formula; space group; system; method; remark; result; experimental value
Sr3ReH7; P63/mmc; -; PBE0@PBE; -; calculated minimum vertical band gap 2.656 eV; -
LuCo4B; P6/mmm; FM; DFT (PBEsol); -; "mean density of states in a window of roughly ±0.4 eV centred on E_F 1.141 states/eV per atom; spin polarisation near the Fermi level -51.42 %; largest local spin magnetic moment μ_spin 1.545 μ_B"; -
CdZnS2; P-4m2; -; DFT (PBEsol); -; electron effective mass m* 0.15 m_e; -
NbPtSe2Te2; P2/m; pressure: 0.5 GPa; PBE+D3(BJ); -; "longest Te bond length in the first coordination shell 2.768 angstrom; volumetric change -1.218 %"; -
Ta2Nb4C3; C2/m; C2/m atomic arrangement with 44% mixed pairs; r2SCAN meta-GGA; -; formation energy from the elements -0.66 eV atom⁻¹; -
Rb2ThF6; P-62m; -; r2SCAN meta-GGA; -; compression modulus 47 GPa; -
CuW3; Fm-3m; -; LAK; doubtful; mean Fermi speed 2.397 10⁵ m/s; -
AlGa4P3As2; R3m; -; PET-OMat-S (machine-learned potential); -; "Voigt–Reuss–Hill shear modulus 43.85 GPa; VRH Young's modulus 108.7 GPa; elastic stiffness c11 135.6 GPa; elastic stiffness c12 41.18 GPa; elastic stiffness c13 31.84 GPa; elastic stiffness c33 145.4 GPa"; -
cadmium selenide (CdSe); -; atomically thin sheet; PET-OMAD-S (machine-learned potential); -; min. optical phonon freq. at Γ (imag. as negative) 23.86 cm^-1; -
SnTeO4; Cmmm; -; DFT (PBEsol); -; calculated minimum vertical band gap 1.648 eV; -
Nb4CN3; Imm2; under uniaxial strain of +3.6% in the [010] direction; DFT (PBEsol); -; calculated E_g 0.00 eV; -
Pb2TiSnO6; Amm2; -; LDA+U; -; volume per atom 12.9 Å^3/atom; -
MnFe2Co; Immm; -; MACE-MPA-0 (machine-learned potential); -; volume per atom 11.6 Å^3/atom; -
Al3Fe; Pm-3m; -3.6% biaxial strain in the (110) plane; rev-vdW-DF2; doubtful; volume per atom 13.0 Å^3/atom; -
zinc-blende lithium chloride; -; -; PET-OMAD-S (machine-learned potential); -; formation energy from the elements -1.85 eV atom⁻¹; LiCl (phase not stated): formation enthalpy = -409 kJ/mol (standard enthalpy)
SrMgSe2; R-3m; -2.25% isotropic strain within the (0001) plane; DFT (PBEsol); -; "min. optical phonon freq. at Γ (imag. as negative) 119.3 cm^-1; average ε_∞ 6.204"; -
hexagonal boron nitride; -; -0.5% isotropic strain within the (0001) plane; GW (G0W0@PBE); -; calculated minimum vertical band gap 4.981 eV; BN (hexagonal (h-BN), P63/mmc): smallest direct gap = 6.4 eV (film, 300 K, photocurrent spectroscopy)
Mn3Co2Ni7; P2/m; -; r2SCAN meta-GGA; -; total magnetic moment per atom 1.54 μ_B/atom; -
Sc2InN3; P-3m1; -; PW91; -; compression modulus 184 GPa; -
HfZr3O8; I-42m; pressure: 3 GPa; DFT (PBE); doubtful; reciprocal of the direction-averaged inverse hole effective mass 1.572 m_e; -
21R-silicon carbide; -; shear strain of +6.75% between the [11-20] and [1-100] directions; Tersoff (force field); -; "strain energy E_s 26.46 meV per atom; shear stress component 12.04 GPa"; -
CuFeC2O6; R-3; -2.25% isotropic strain within the (0001) plane; DFT (PBE); -; volume per atom 9.6 Å^3/atom; -
Ba3HfZr2O9; Cmmm; +3% biaxial strain parallel to (001), zero out-of-plane strain; DFT (PBEsol); -; calculated minimum vertical band gap 3.243 eV; -
Zr4Si3Ge; P2/m; -; PET-OMAD-S (machine-learned potential); -; min. optical phonon freq. at Γ (imag. as negative) -108.4 cm^-1; -
AlInCO; R3m; pressure: 20 GPa; r2SCAN meta-GGA; -; calculated E_g 0.00 eV; -
CaPd2Si2; I4/mmm; -; MACE-MPA-0 (machine-learned potential); -; formation energy from the elements -0.80 eV atom⁻¹; -
Re4S5Se3; P3m1; -; r2SCAN meta-GGA; doubtful: it includes the strain energy of another functional's geometry; formation energy from the elements -0.22 eV atom⁻¹; -
ScBiAl2O6; R3; -1.6% uniaxial strain along [0001]; DFT (PBE); -; ε(0) 29.6; -
Hf3CN2; P2/m; +1% isotropic strain within the (100) plane; r2SCAN meta-GGA; -; "lattice parameter along the a axis 5.551 angstrom; b 3.250 angstrom; cell parameter along the c axis 7.964 angstrom; crystal density 13.30 g/cm³; average nearest-neighbor distance ⟨d_NN⟩ 2.266 angstrom; minimum distance from Hf to its nearest neighbors 2.251 angstrom"; -
Ga3AlAs4; P3m1; -; HSE06@PBE; -; calculated E_g 1.11 eV; Ga0.75Al0.25As (alloy, F-43m): band gap = 1.81 eV (film, 300 K, direct, reflectivity)
delafossite AgTaN2; -; -; HSE06@PBE; -; calculated minimum vertical band gap 2.305 eV; -
Ba2VNbO6; P4/mmm; -; DFT (PBE); -; total magnetic moment per atom 0.16 μ_B/atom; -